Calculated properties

| Formula | Symmetry | Case | Theory | Remark | Result | measured |
|---|---|---|---|---|---|---|
| NaInSe2 | R-3m | +1.2% uniaxial strain along [1-100] | PBEsol | - | energy relative to the unstrained structure 0.707 meV atom⁻¹; tension-positive uniaxial stress 0.846 GPa | - |
| hexagonal ordered Mo0.5W0.5S2 | P-6m2 | +0.8% equibiaxial strain in (0001) | GLLB-SC | - | average electron effective mass 0.66 m₀ | - |
| CdZnS2 | P3m1 | +2% uniaxial strain along [11-20] | PBE | - | cell parameter a 4.002 Å; unit-cell parameter c 6.602 Å; calculated density 4.327 g cm⁻³; average nearest-neighbour interatomic distance 2.411 Å; shortest center-to-vertex distance in the Zn coordination polyhedron 2.352 Å; first-shell Zn bond distance (max.) 2.440 Å | - |
| rhombohedral chromium(III) telluride | R-3 | - | PBEsol | - | net magnetization 0.03 Bohr magnetons per atom | CrTe1.5 (alloy, P-31c): saturation moment per atom = 0.72 μB (5 K, magnetisation isotherm) |
| orthorhombic Gd3Ni2Ga5Ge4 | Immm | - | PBE+U | - | largest single-site spin moment (m_max) 6.920 μB | - |
| trigonal gadolinium oxyselenide | P-3m1 | +1.5% [0001] uniaxial strain | HSE06 | - | largest single-site spin moment (m_max) 6.872 μB | - |
| LuAlO3 | R3m | -3% biaxial strain in the (0001) plane | PBE0@PBE | - | calculated direct gap Eg,dir 6.478 eV | - |
| orthorhombic Y2Sc4AlN7 | Imm2 | uniaxial ε_[100] = +3%, ε⊥ = 0 | PBE | - | energy relative to the unstrained structure 12.07 meV atom⁻¹; tension-positive uniaxial stress 10.50 GPa | - |
| monoclinic zinc metastannate | C2/m | +3.6% [010] uniaxial strain | PBE | doubtful: it includes the strain energy of another functional's geometry | energy relative to the unstrained structure -0.899 meV atom⁻¹ | - |
| orthorhombic BTO | Amm2 | - | WC | - | mean atomic volume 12.8 Å^3/atom | volume = 12.85 Å³/atom (diffraction) |
| tetragonal TiCoAgAl | P4mm | - | PBE | - | electronic DOS in a window of about ±0.2 eV centered on the Fermi energy 0.919 states/eV per atom; polycrystalline shear modulus in the Voigt-Reuss-Hill approximation 49.28 GPa; aggregate Young's modulus Y (VRH) 131.0 GPa; C11 174.4 GPa; C12 106.7 GPa; C13 108.1 GPa | - |
| tetragonal ordered Cd0.5Zn0.5O | P4mm | constrained to the SnZnO2 lattice | rev-vdW-DF2 | - | calculated bandgap energy 0.00 eV | - |